Calculated properties

Sc2NbVAl4Sb4 in C222, +1.6% biaxial strain in the (010) plane, other dimensions held
functional: MACE-MPA-0 (machine-learned potential)
energy difference ΔE with respect to the unstrained lattice: 5.859 meV atom⁻¹
average of the two in-plane principal stresses (tension taken as positive): 2.809 GPa

GeSi2O6 in C2, -3% biaxial strain in the (001) plane
functional: vdW-DF2
remark: doubtful
hole effective mass (harmonic mean over directions): 2.574 m₀

SnSr2S4 in Ama2, -2.4% biaxial strain in the (010) plane
functional: PBEsol
effective mass of electrons: 0.44 m₀

Ru2Al2WTi in Imm2, on the lattice of TiWAl2Co2
functional: PBE
calculated energy gap: 0.00 eV

Eu4YGa15 in R-3m
functional: PBE+U
a-axis length: 6.397 Å
c: 36.36 Å

PbMgGe2N4 in Cm
functional: CHGNet 0.3.0+D3(BJ) (machine-learned potential)
volume: 13.6 Å³ per atom

Nb2TiN3 in C2/m
functional: SevenNet-l3i5 (machine-learned potential)
volume: 10.6 Å³ per atom

InGa2P2As in P3m1
functional: r2SCAN
hole effective mass (harmonic mean over directions): 0.174 m₀

AlGaIn2O6 in P-6m2, -2.25% biaxial strain in the (0001) plane, other dimensions held
functional: PBE
effective mass of electrons: 0.24 m₀

strontium hydride chloride (SrHCl) in P4/nmm
functional: PBE
a-axis length: 4.124 Å
c: 7.024 Å
crystal density: 3.449 g/cc
average nearest-neighbour interatomic distance: 2.698 Å
experiment: a = 4.105, c = 6.961 Å (diffraction), density = 3.52 g/cm³ (PbFCl type)

ScGe2SbTe5 in P3m1, -0.5% biaxial strain in the (10-10) plane
functional: rev-vdW-DF2
effective mass of electrons: 0.58 m₀

Co17Gd2C3 in R-3m
functional: PBE+U
formation energy: -0.03 eV per atom